Within r²SCAN, Ca3Pt4Cd8 (Fm-3m) is found to have a V/N of 20.7 Å³ per atom. Experimentally, it has a volume of 20.55 Å³/atom (293 K, diffraction).
Within r2SCAN+rVV10, Ga3AsTeSe2 (Cm) is found to have a slope of Eg versus pressure of 76.4 meV/GPa, a computed band gap volume deformation potential of -3.35 eV, a computed volume deformation potential of the minimum direct band gap of -3.35 eV and an inverse volume compressibility of 43.8 GPa.